Benchmark for Cs3Re2OCl10 (I4/mmm)

Volume
- calculated, r²SCAN+rVV10: 29.45 Å³/atom
- lab: 29.91 Å³/atom (diffraction)